First-principles data

Co₇Fe₂Mn₅ (space group P4/mmm, No. 123) | DFT (r2SCAN) | volume 11.5 Å³ per atom
TiTaO4 (space group Cmc21) | MACE-MPA-0 (machine-learned potential) | volume 12.7 Å³ per atom
MnCuO₂ (space group P1̄, No. 2), +2% uniaxial strain along [100] | hybrid DFT (HSE06) | volume 11.8 Å³ per atom; vs experimental value: unstrained MnCuO2 (C2/m): volume 11.38 Å³/atom (diffraction)
Sn₄AuAg₂ (space group C2/m, No. 12) | DFT (r2SCAN) | volume 24.2 Å³ per atom
ordered Mg₀.₅Zn₀.₅MoN₂ (space group P3̄m1, No. 164), -2.4% uniaxial strain along [0001] | DFT (r2SCAN) | volume 9.7 Å³ per atom
SnAsTe₃ (space group P2₁/m, No. 11) | optB88-vdW | volume 33.4 Å³ per atom
CrF6 (space group R-3) | DFT (LDA) | volume 10.8 Å³ per atom
VBaAs₂O₈ (space group C2/m, No. 12), +0.5% biaxial strain in the (001) plane | CHGNet 0.3.0 (machine-learned potential) | volume 15.3 Å³ per atom; vs experimental value: unstrained VBaAs2O8 (P21/c): volume 13.99 Å³/atom (diffraction)
Sc5SiSeS3 (space group Cm), -2.4% biaxial strain in the (010) plane | DFT (r2SCAN) | volume 18.1 Å³ per atom
Ga₄CaO₇ (space group C2/c, No. 15) | PET-OMat-S+D3(BJ) (machine-learned potential) | volume 13.8 Å³ per atom; vs experimental value: volume 13.36 Å³/atom (diffraction)
ordered ZnS₀.₂₅Se₀.₅Te₀.₂₅ (space group Pmm2, No. 25), at 2 GPa | Stillinger-Weber (force field) | volume 23.0 Å³ per atom
ordered Si₀.₅Sn₀.₅ (space group I4̄, No. 82), -1.6% biaxial strain in the (001) plane | SevenNet-l3i5 (machine-learned potential) | volume 27.0 Å³ per atom
AlSc₂YN₄ (space group Pmmm, No. 47) | optB88-vdW | volume 11.6 Å³ per atom
ordered In₀.₂₅Al₀.₇₅Sb₀.₂₅As₀.₇₅ (space group Pmm2, No. 25) | hybrid DFT (HSE06) | volume 25.7 Å³ per atom
ZnNi₄U (space group F4̄3m, No. 216), +2.4% biaxial strain in the (001) plane | DFT (PBEsol) | volume 13.1 Å³ per atom
AgIrPt4Al8 (space group P2/m) | optPBE-vdW | volume 16.0 Å³ per atom
MgCa₃C₄N₈ (space group R3̄m, No. 166) | hybrid DFT (HSE06) | volume 13.6 Å³ per atom
C₁₆H₆S₆ (space group C2/c, No. 15), at 6 GPa | HSE06+D3(BJ) | volume 10.1 Å³ per atom; vs experimental value: C16H6S6 (C2/c) at ambient pressure: volume 12.73 Å³/atom (160 K, diffraction)
Cd₃BeS₂Te₂ (space group R3m, No. 160) | HISS | volume 26.6 Å³ per atom
CuFeAg₂P₂O₈ (space group P4̄, No. 81), -1.5% uniaxial strain along [001] | DFT (PBEsol) | volume 13.0 Å³ per atom
Co₃Si (space group P6₃/mmc, No. 194), +1% uniaxial strain along [0001] | GFN1-xTB (tight binding) | volume 10.5 Å³ per atom
GaAlCu₃NiHf₂ (space group P3m1, No. 156), at 5 GPa | DFT (PBEsol) | volume 14.2 Å³ per atom
C₃H₆N₈ (space group P1̄, No. 2), at 1 GPa | PET-OMat-S+D3(BJ) (machine-learned potential) | volume 8.2 Å³ per atom; vs experimental value: C3H6N8 (P-1) at ambient pressure: volume 8.57 Å³/atom (150 K, diffraction)
RuCo8 (space group I4/mmm) | DFT (r2SCAN) | volume 11.3 Å³ per atom